Calculated properties

Task: estimate the r2SCAN+SOC result for HfZr3Pd2 (P4mm, no. 99) (under an applied pressure of 4 GPa).
Answer: D(E) averaged from about 0.2 eV below to about 0.2 eV above EF 0.625 states/eV per atom

Q: What does rVV10 give for SnPb5O8 (P-1)?
A: The volume is 18.4 Å³/atom.

Q: What does HISS give for MoGeSi (F222, no. 22)?
A: The D(E) averaged from about 0.2 eV below to about 0.2 eV above EF is 0.118 states/eV per atom.

Task: estimate the LDA result for LiGeN (P63mc, no. 186) (remark: doubtful: it includes the strain energy of another functional's geometry).
Answer: heat of formation -0.51 eV/atom

Task: estimate the r²SCAN result for AgAlSiS4 (I-4, no. 82).
Answer: volume 22.1 Å³/atom

Task: estimate the GGA-PBEsol result for CdAlGaSe3Te (P1) (+3% biaxial strain in the (100) plane, other dimensions held).
Answer: E_strain 12.30 meV/atom and average in-plane stress (σxx + σyy)/2 (tensile > 0) 2.272 GPa

Q: What does vdW-DF2 give for HfMoS2Te2 (P-6m2, no. 187)?
A: The volume is 26.6 Å³/atom.

Measurements on P (orthorhombic A17 black phosphorus, Cmce) at ambient pressure find a highest zone-centre phonon of 467 cm⁻¹ (Raman).
Task: estimate the LDA result for P (R-3m) (at 2 GPa) (remark: without LO-TO splitting).
Answer: highest optical phonon frequency at Γ 576 cm⁻¹